[PET-OMAD-S (machine-learned potential)] AuAg2Zn (space group I4/mmm): lowest optical phonon at the zone centre (negative if imaginary) = 93.20 cm⁻¹
[PBEsol on HSE06 bands+SOC] Mg2Si (space group Fm-3m), +1% biaxial strain in the (110) plane: electron mobility at 300 K (mean over directions) = 486.2 cm²/(V s), electron mobility at 300 K (in the strained plane, on average) = 530.0 cm²/(V s), electron mobility at 300 K (normal to the strained plane) = 398.5 cm²/(V s), hole mobility at 300 K (mean over directions) = 209.8 cm²/(V s), hole mobility at 300 K (in the strained plane, on average) = 118.8 cm²/(V s), hole mobility at 300 K (normal to the strained plane) = 391.9 cm²/(V s) [experiment: unstrained Mg2Si (Fm-3m): electron mobility 400 cm²/(V s) (298 K), hole mobility 65 cm²/(V s) (300 K, Hall mobility)]
[WC] AgAlPtW (space group #216): energy of formation = 0.2 eV per atom
[r2SCAN+rVV10] Y2HfInN (space group P4/mmm): volume = 20 Å³ per atom
[DFT (r2SCAN)] As2Ba3N8O6P4 (space group #2), +1.2% uniaxial strain along [001]: lowest optical phonon at the zone centre (negative if imaginary) = 59.67 cm⁻¹, mean electronic relative permittivity = 3.703, long-wavelength refractive index (mean over directions) = 1.924
[DFT-PBEsol] AsB4P2Sb (space group #38) (remark: doubtful): mean electron mass = 0.32 electron masses
[DFT-PBEsol] Os2SiTi (space group #225): lowest optical phonon at the zone centre (negative if imaginary) = 200.2 cm⁻¹
[GAM] AlLaZn3 (space group #107): lowest optical phonon at the zone centre (negative if imaginary) = 91.96 cm⁻¹
[HSE12] monoclinic hafnia (space group #14): theoretical smallest direct gap = 6.220 eV [experiment: smallest direct gap 5.61 eV (monoclinic, powder, 300 K, diffuse reflectance)]
[HSE12s] barium azide (space group #70), on the lattice of CaN6: theoretical smallest direct gap = 5.212 eV
[DFT-PBEsol] Ag4Rh (space group #87), +1.2% uniaxial strain along [001]: volume = 16 Å³ per atom
[DFT (r2SCAN)] Li2Nb2Se3O (space group P3m1): volume = 16 Å³ per atom